Computed values

Calculations on InBNP in R3m with PET-OMAD-S (machine-learned potential) yield a formation enthalpy of -0.22 eV/atom. With DFT (PBEsol), we obtain for B1 HfN (external pressure of 3 GPa) a volume per atom of 11.3 Å3/atom. As measured, HfN (Fm-3m) at ambient pressure has a volume of 11.53 Å³/atom (diffraction). Calculations on α-Sn in Fd-3m ((001)-plane biaxial strain: +0.5%) with GFN1-xTB (tight binding) yield an E(ε) − E(0) of 0.335 meV/atom and a direction-averaged in-plane stress σ_ip (positive for tension) of 0.294 GPa. Calculations on MoVTa2C2 in P3m1 with r2SCAN meta-GGA yield a volume per atom of 12.7 Å3/atom. Calculations on hcp Os (shear strain of +2.25% between the [0001] and [1-100] directions) with DFT (PBEsol) yield a bulk resistivity at room temperature of 7.0 μΩ cm. When unstrained Os (P63/mmc) is measured, the resistivity is 8.1 μΩ cm (polycrystal, 273 K, handbook value). With DFT (PBEsol), we obtain for c-BN ((111)-plane biaxial strain: +2%) a ν_VRH of 0.103, a polycrystalline longitudinal elastic wave velocity v_l of 15.55 km s⁻¹, a polycrystalline transverse sound velocity of 10.34 km s⁻¹ and a Debye characteristic temperature from elastic data of 1844 K. In experiments on unstrained BN (cubic, F-43m), the Poisson's ratio is 0.12 (polycrystal, 298 K). In experiments on unstrained BN (zincblende, F-43m), the longitudinal speed of sound is 16420 m/s (orientational average, from measured elastic moduli), the transverse speed of sound is 10780 m/s (orientational average, from measured elastic moduli) and the Debye temperature is 1700 K (derived from infrared spectrum, infrared spectroscopy). With DFT (PBEsol), we obtain for BeZn2S2Se in P3m1 (+3% biaxial strain in the (0001) plane, other dimensions held) a calculated E_g of 1.79 eV. With DFT (PBEsol), we obtain for wurtzite ZnSe a calculated direct gap E_g,dir of 1.284 eV. In experiments on it, the band gap is 2.8 eV (wurtzite). With PET-OMAD-S (machine-learned potential), we obtain for Au2PtSc3 in P-3m1 a G_VRH of 42.28 GPa, a modulus of elasticity (Hill average) of 113.5 GPa, a maximum zone-centre vibrational frequency of the computational cell of 224.3 cm-1, an enthalpy of mixing ΔH_mix from the Pm-3m end members ScAu and ScPt of 2.983 meV/atom, a ν_VRH of 0.342 and a polycrystalline longitudinal elastic wave velocity v_l of 4.009 km s⁻¹. Calculations on Ti in Fm-3m (external pressure of 4 GPa) with r2SCAN meta-GGA yield a volume per atom of 16.8 Å3/atom. As measured, Ti (P63/mmc) at ambient pressure has a volume of 17.66 Å³/atom (diffraction). With DFT (PBE), we obtain for Zn3MgO4 in Cm a volume per atom of 12.3 Å3/atom. With PBE+D4, we obtain for hcp Cd (external pressure of 2 GPa) a mean density of states in a window of roughly ±0.2 eV centred on E_F of 0.281 states/eV per atom. Calculations on Li2AlZn in Pmma (2 + 2 superlattice) with DFT (PBEsol) yield a bulk modulus B_0 of 49 GPa. Calculations on NbSiC in P4/nmm with SevenNet-0 (machine-learned potential) yield a second-order elastic constant C11 of 365.8 GPa, a second-order elastic constant C12 of 223.8 GPa, a second-order elastic constant C13 of 128.6 GPa, a second-order elastic constant C33 of 442.4 GPa and a second-order elastic constant C44 of -2.32 GPa. Calculations on WNbMo2 in Fm-3m with MACE-MPA-0 (machine-learned potential) yield a bulk modulus B_0 of 317 GPa. Calculations on BiNaSe2 in R-3m with DFT (PBEsol) yield a second-order elastic constant C33 of 50.31 GPa, a second-order elastic constant C44 of 22.63 GPa, a ν_VRH of 0.254, a polycrystalline longitudinal elastic wave velocity v_l of 3.313 km s⁻¹, a polycrystalline transverse sound velocity of 1.902 km s⁻¹ and a Debye characteristic temperature from elastic data of 211.3 K. With DFT (PBEsol), we obtain for AlCu2Ni in F-43m a lowest zone-center optical phonon frequency (negative if imaginary) of 174.7 cm-1. Calculations on delafossite InAgO2 ((0001)-plane biaxial strain: -0.5%) with DFT (PBE) yield a volume per atom of 15.3 Å3/atom. Experiment gives unstrained InAgO2 (R-3m) a volume of 14.63 Å³/atom (diffraction). With PET-OMat-S (machine-learned potential), we obtain for wurtzite ZnS in P63mc ((0001)-plane biaxial strain: +0.75%) (remark: without LO-TO splitting) a highest Γ-point phonon frequency of 322 cm-1. Measurements on unstrained ZnS (F-43m) find a highest zone-centre phonon of 277.5 cm⁻¹ (16 K, Raman scattering). With HSE06@PBE, we obtain for SnKAs in P63mc a calculated direct gap E_g,dir of 0.836 eV. Calculations on MgHgSe2 in P3m1 with DFT (PBEsol) (remark: without LO-TO splitting) yield a highest Γ-point phonon frequency of 270 cm-1. Calculations on Nb2TiC3 in P-3m1 with r2SCAN meta-GGA yield a bulk modulus B_0 of 294 GPa. Calculations on TiIn3N4 in Pm-3m with DFT (PBEsol) (remark: doubtful: the cell and its end members may not have kept one structure) yield an enthalpy of mixing ΔH_mix from the Fm-3m end members TiN and InN of 243.7 meV/atom. Calculations on CsCl-type RhY with DFT (PBEsol) (remark: doubtful) yield a Drude plasma energy ħω_p averaged over directions of 4.265 eV.